Computed values

| formula | space group | system | method | remark | result | lab value |
|---|---|---|---|---|---|---|
| ordered Sn0.125Ge0.875 | No. 25 | tin-site antimony (SbSn), 1 in 4 | GGA-PBEsol | doubtful: it includes the strain energy of another functional's geometry | substitution energy 0.6 eV | - |
| beta-trisilicon tetranitride | - | neutral missing silicon atom (VSi), 28-atom cell | GGA-PBEsol | doubtful: the moment doesn't fit the electron count, so bands are partly filled on this k-mesh | net spin moment of the cell 3.728 μB; largest spin moment on one atom 0.617 μB | - |
| YNbPd | I4mm | (110) surface, 11.4 Å film | GGA-PBE | doubtful: it includes the strain energy of another functional's geometry | surface energy 1.3 J/m2 | - |
| In3Al3PAs5 | No. 25 | - | GGA-PBE | - | lattice constant a 4.173 Å; lattice constant b 4.183 Å; lattice constant c 17.78 Å | - |
| NbRuAl2 | No. 119 | (100) surface, 7.9 Å film | GGA-PBE | doubtful: it includes the strain energy of another functional's geometry | surface energy 1.8 J/m2 | - |
| hexagonal cadmium(II) telluride | - | (10-10) surface, 12.1 Å film | HSE06@PBE | - | calculated band gap 1.8 eV | CdTe (wurtzite, P63mc): band gap 1.53 eV (nanostructure, micro-photoluminescence) |
| Li4AlTaO6 | No. 38 | (010) surface, 10.3 Å film | GGA-PBEsol | - | electron affinity 1.9 eV | - |
| ordered InP0.6As0.4 | No. 160 | (11-20) surface, 8.4 Å film | GGA-PBEsol | - | ionization energy 5.1 eV | - |